DFT results

| formula | space group | case | method | remark | cell volume per atom [Å^3/atom] | observed |
|---|---|---|---|---|---|---|
| Mn2STe | Pm | +1.5% uniaxial strain along [100] | DFT-PBE | - | 25 | - |
| PbCaFeTaO<sub>6</sub> | F-43m | at 6 GPa | PET-OMat-S (machine-learned potential) | - | 12 | - |
| YFeGa3Ge | I4mm | - | DFT-PBE | - | 18 | - |
| h-boron nitride | - | - | r2SCAN+rVV10 | - | 9 | volume 9.04 Å³/atom (diffraction) |
| Fe | Im-3m | -0.8% biaxial strain in the (001) plane | MACE-MPA-0 (machine-learned potential) | - | 12 | unstrained Fe (Im-3m): volume 11.76 Å³/atom (298 K, diffraction) |
| ordered Ta<sub>0.5</sub>Nb<sub>0.5</sub>N | Pmm2 | Pmm2 order with 33% unlike pairs | PET-MAD-S 1.6 (machine-learned potential) | - | 11 | - |
| zinc-blende indium bismuthide | - | -1.6% biaxial strain in the (110) plane | optB88-vdW | - | 40 | unstrained InBi (P4/nmm): volume 29.88 Å³/atom (diffraction) |
| ordered Sn<sub>0.2</sub>Si<sub>0.8</sub>C | P3m1 | -2% uniaxial strain along [1-100] | DFT-PBE | - | 11 | - |
| rock-salt scandium nitride | Fm-3m | - | WC | - | 11 | volume 10.94 Å³/atom (diffraction) |
| CdPSe3 | R-3 | - | PET-OMAD-S+D3(BJ) (machine-learned potential) | - | 22 | - |
| α-zirconium | - | - | DFT (LDA) | - | 22 | volume 23.28 Å³/atom (diffraction) |
| ZrHf3O8 | P2/m | - | SevenNet-0 (machine-learned potential) | - | 13 | - |
| monoclinic zirconia | P2<sub>1</sub>/c | - | DFT-PBE | - | 12 | volume 11.73 Å³/atom (298 K, diffraction) |
| lanthanum lutetium oxide | P3m1 | +1.5% uniaxial strain along [11-20] | PET-OMat-S (machine-learned potential) | - | 15 | - |
| fluorite-type zirconium dihydride | - | - | SevenNet-l3i5 (machine-learned potential) | - | 9 | ZrH2 (I4/mmm): volume 9.09 Å³/atom (diffraction) |
| Al<sub>2</sub>GaP<sub>2</sub>As | P3m1 | +3% biaxial strain in the (10-10) plane | DFT-PBE | - | 23 | - |
| MgFePd | Imma | - | PET-OMat-S (machine-learned potential) | - | 16 | - |
| SnZn4O5 | Imm2 | - | DFT-PBEsol | - | 13 | - |
| EuMoBC | Pnma | - | PBE+U | - | 16 | - |
| NiVTe<sub>4</sub> | P2<sub>1</sub>/m | +1.2% uniaxial strain along [010] | DFT-PBEsol | - | 24 | - |
| Pb<sub>5</sub>SnSe<sub>6</sub> | P2/m | - | DFT-r2SCAN | - | 29 | - |
| IrCu | P-1 | - | DFT-r2SCAN | - | 14 | - |
| R-niobium pentoxide | - | - | DFT (LDA) | - | 14 | volume 14.64 Å³/atom (diffraction) |
| TaSi | I4<sub>1</sub>md | - | PET-MAD-S 1.6 (machine-learned potential) | - | 17 | - |
| Sc<sub>2</sub>BN<sub>3</sub> | P3m1 | - | LAK | - | 12 | - |
| aluminum phosphate | I-42m | - | rev-vdW-DF2 | - | 12 | AlPO4 (P3121): volume 12.89 Å³/atom (diffraction) |
| NbMoGe2Si2 | F222 | -2.25% uniaxial strain along [100] | CHGNet 0.3.0 (machine-learned potential) | - | 15 | - |
| SbInNi2O6 | R3 | +3% biaxial strain in the (0001) plane | DFT-PBEsol | - | 11 | - |
| Li<sub>3</sub>Zr<sub>2</sub>Ir<sub>3</sub>B | R3m | -2.25% uniaxial strain along [0001] | PET-OMAD-S (machine-learned potential) | - | 14 | - |
| SrAu5 | P6/mmm | - | DFT-PBEsol | doubtful | 21 | volume 21.10 Å³/atom (diffraction) |
| TeSi3O8 | C2 | - | MACE-MPA-0 (machine-learned potential) | - | 16 | - |
| yavapaiite-type BaMoP<sub>2</sub>O<sub>8</sub> | - | +2% biaxial strain in the (001) plane | PET-OMat-S (machine-learned potential) | - | 15 | unstrained BaMoP2O8 (C2/m): volume 14.06 Å³/atom (diffraction) |